D03-ordered Fe3Al by TM -> formation energy per atom -0.17 eV/atom [experiment: formation enthalpy = -78 kJ/mol (assessed experimental data)]
Pd3NiAu2 (P4/mmm) by PBEsol -> cell volume per atom 14.7 Å³ per atom
CuIrCl6 (C2/m) by rev-vdW-DF2 -> cell volume per atom 22.0 Å³ per atom
ScIrFeB2 (I-4m2) by HSE06 -> electronic density of states near the Fermi level (within about 0.2 eV) 0.263 states/eV per atom, spin polarization around the Fermi energy 16.53 %, largest local magnetic moment (spin contribution) 2.773 Bohr magnetons
Hg3BeS4 (R3m) by HSE06 -> theoretical band-gap energy 0.97 eV
Al3As2Sb (P-3m1) by PBEsol -> formation energy per atom -0.16 eV/atom
Pb2Cd4Se3Te3 (Cm) by PBEsol -> CBM effective mass 0.30 m_0
MnFeSe2 (P-4m2), +3% axial strain in the [001] direction by LDA -> electronic density of states near the Fermi level (within about 0.2 eV) 0.879 states/eV per atom, mean carrier speed at the Fermi energy 2.369 10⁵ m/s, spin polarization around the Fermi energy 6.05 %, largest local magnetic moment (spin contribution) 1.742 Bohr magnetons
BaSrAgP (F-43m) by AM05 -> formation energy per atom -0.68 eV/atom
PbSbAsO6 (P312), in the BaSbAsO6 lattice by r²SCAN -> average distance from each atom to its closest neighbor 1.968 angstrom, ⟨d_NN⟩ (Pb site, 6-fold coordination) 2.673 angstrom
MoGe2 (P6222), (0001)-plane biaxial strain: -0.75% by r2SCAN+D3(BJ)-ATM (remark: doubtful: the gap is so narrow that the bands may be crossed or inverted) -> theoretical band-gap energy 0.06 eV [experiment: unstrained MoGe2 (phase not stated): band gap = 0 eV (metallic, no gap)]
CuGeBi2 (I-42d) by HSE06 -> electronic density of states near the Fermi level (within about 0.2 eV) 0.403 states/eV per atom
CuScSe2 (P3m1) by r²SCAN -> directionally averaged hole effective mass (harmonic mean) 0.405 m_0, Voigt–Reuss–Hill shear modulus 31.53 GPa, aggregate Young's modulus Y (VRH) 83.11 GPa, C11 128.7 GPa, C12 53.85 GPa
Ti3Pd2PtGe2Si (Amm2), uniaxial [001] strain of +3%, laterally clamped by r²SCAN -> electronic density of states near the Fermi level (within about 0.2 eV) 0.484 states/eV per atom, strain energy per atom 10.98 meV per atom, uniaxial normal stress (compression negative) 7.580 GPa
Sc6C2N (C2/m), in the Y6C2N lattice by r²SCAN -> electronic density of states near the Fermi level (within about 0.2 eV) 1.080 states/eV per atom
Pd4Ag2ZnCd (P4/mmm) by PBEsol (remark: without LO-TO splitting) -> ω_max(Γ) 214 cm^-1